Computed values

We ran DFT-PBE on Cd6Te5Se (P31m) ((0001)-plane biaxial strain: +0.8%) and found that its volume is 35 Å3/atom. In experiments on GeS (Pnma), the smallest direct gap is 1.6 eV (single crystal, room-temperature absorption). When orthorhombic GeS is calculated with hybrid DFT (HSE06), the calculated direct band gap is 1.780 eV. We ran r²SCAN+rVV10 on NbMoPt6 (P-6m2) ([0001] axis strained uniaxially by +2%) and found that its density of electronic states g(E) within roughly 0.2 eV on either side of the Fermi level is 0.514 states/eV per atom. When Zn4SSe2Te (P3m1) is calculated with MACE-MPA-0 (machine-learned potential), the frequency of the lowest Γ-point optical mode (negative values denote imaginary frequencies) is 22.14 cm-1. We ran DFT-PBEsol on GeSi4C4Sn (Imm2) ((001)-plane biaxial strain: -1.5%) (remark: doubtful) and found that its strain energy E_s is 5.301 meV per atom. We ran DFT-PBEsol on HfGe3O8 (C2/m) and found that its mass per unit volume is 7.151 g/cc, its average nearest-neighbor distance is 1.913 angstrom, its a-axis lattice constant is 8.986 angstrom, its b-axis length is 5.986 angstrom, its c-axis lattice parameter is 4.529 angstrom and its conventional unit cell angle β is 91.03 degrees. We ran DFT-PBEsol on Nb2W2Se5Te3 (P3m1) ((0001)-plane biaxial strain: -0.5%) (remark: doubtful) and found that its density of electronic states g(E) within roughly 0.4 eV on either side of the Fermi level is 0.425 states/eV per atom. We ran hybrid DFT (HSE06) on HgSiO3 (C2/m) and found that its calculated direct band gap is 1.824 eV. When CaMgMn2Bi4 (Pmm2) (6 GPa) is calculated with DFT-PBEsol, the longest Mg bond length in the first coordination shell is 3.301 angstrom and the relative volume variation is -10.54 %. When Pb2BiTaO6 (P4/mmm) is calculated with DFT-PBE, the mass per unit volume is 9.509 g/cc, the average nearest-neighbor distance is 2.242 angstrom, the a-axis lattice constant is 4.278 angstrom, the c-axis lattice parameter is 8.590 angstrom and the ⟨d⟩ from the Pb site to its 12 NNs is 3.035 angstrom. Measurements on unstrained Bi2Se3 (R-3m) find a highest zone-centre phonon of 180 cm⁻¹ (bulk A1g(2) mode, cooled in He-flow cryostat, Raman scattering). We ran GFN1-xTB (tight binding) on paraguanajuatite (Bi2Se3) ((0001)-plane biaxial strain: +2%) (remark: without LO-TO splitting) and found that its ω_max(Γ) is 202 cm-1. When Sr2CuWO6 (I4/m) (at 10 GPa) is calculated with DFT-PBE, the magnetization M is 0.1 Bohr magnetons per atom. We ran DFT-PBE on GePdNi2Si4 (Pm) and found that its formation energy from the elements is -0.2 eV per atom. We ran PET-OMat-S (machine-learned potential) on MoSiC2 (P63mc) and found that its Hill shear modulus is 70.35 GPa, its isotropic Young's modulus in the Voigt–Reuss–Hill (VRH) scheme is 189.1 GPa, its single-crystal elastic constant C11 is 283.2 GPa, its single-crystal elastic constant C12 is 156.2 GPa, its single-crystal elastic constant C13 is 137.4 GPa and its single-crystal elastic constant C33 is 408.2 GPa. We ran DFT-PBE on GaInO3 (Cm) and found that its mass per unit volume is 6.092 g/cc, its average nearest-neighbor distance is 1.963 angstrom, its a-axis lattice constant is 12.89 angstrom, its b-axis length is 3.272 angstrom, its c-axis lattice parameter is 6.133 angstrom and its conventional unit cell angle β is 101.3 degrees. We ran DFT-PBEsol on InAl7N8 (P3m1) ((10-10) plane strained biaxially by +2%, remaining dimensions unchanged) (remark: doubtful) and found that its strain energy E_s is 11.78 meV per atom.